Calculated properties

According to the RPA on the volume (on PBEsol's orbitals), NaSrVO$_{4}$ in Cmcm, no. 63 has a volume by the RPA of 15.44 Å³ per atom.
According to the RPA on the volume (on r2SCAN's orbitals), Si3O4N2H2 in C2/c has a volume by the RPA of 11.20 Å³ per atom.
At the the RPA on the volume (on r2SCAN's orbitals) level, YCuSe$_{2}$ in P3m1, no. 156 shows a volume by the RPA of 22.55 Å³ per atom.
According to the RPA on the volume (on r2SCAN's orbitals), BeSi2O5 in Ccc2 has a volume by the RPA of 11.57 Å³ per atom.
According to the RPA on the volume (on r2SCAN's orbitals), YBe[BO$_{3}$(OH)](OH) in P2$_{1}$, no. 4 has a volume by the RPA of 8.29 Å³ per atom.
According to the RPA on the volume (on r2SCAN's orbitals), CsAgI$_{2}$ in I4/mcm, no. 140 has a volume by the RPA of 38.63 Å³ per atom.
At the the RPA on the volume (on r2SCAN's orbitals) level, ZnWN$_{2}$ in P6$_{3}$mc, no. 186 shows a volume by the RPA of 10.56 Å³ per atom.
At the the RPA on the volume (on r2SCAN's orbitals) level, CsAg in Pm-3m shows a volume by the RPA of 42.51 Å³ per atom.
According to the RPA on the volume (on r2SCAN's orbitals), LiAlCl$_{4}$ in I$\bar{4}$, no. 82 has a volume by the RPA of 25.65 Å³ per atom. As measured, LiAlCl4 (P21/c) has a volume of 24.63 Å³/atom (diffraction).
At the the RPA on the volume (on r2SCAN's orbitals) level, LiBaLaTeO6 in R3 shows a volume by the RPA of 12.94 Å³ per atom.
At the the RPA on the volume (on r2SCAN's orbitals) level, LiNbCo$_{2}$B$_{8}$ in Amm2, no. 38 shows a volume by the RPA of 8.27 Å³ per atom.
At the the RPA on the volume (on r2SCAN's orbitals) level, Cs$_{2}$AgSb in Cmcm, no. 63 shows a volume by the RPA of 40.84 Å³ per atom.
At the the RPA on the volume (on r2SCAN's orbitals) level, K$_{3}$CoTa$_{4}$Si$_{2}$O$_{17}$ in C2/m, no. 12 shows a volume by the RPA of 11.08 Å³ per atom.
At the the RPA on the volume (on PBEsol's orbitals) level, NaBO2 in I-42d shows a volume by the RPA of 8.44 Å³ per atom. Measurements on NaBO2 (R-3c) find a volume of 11.08 Å³/atom (diffraction).
According to the RPA on the volume (on r2SCAN's orbitals), Re$_{3}$HSe$_{4}$ in P$\bar{1}$, no. 2 has a volume by the RPA of 20.02 Å³ per atom.
According to the RPA on the volume (on r2SCAN's orbitals), NaV3O6 in P63/m has a volume by the RPA of 10.63 Å³ per atom.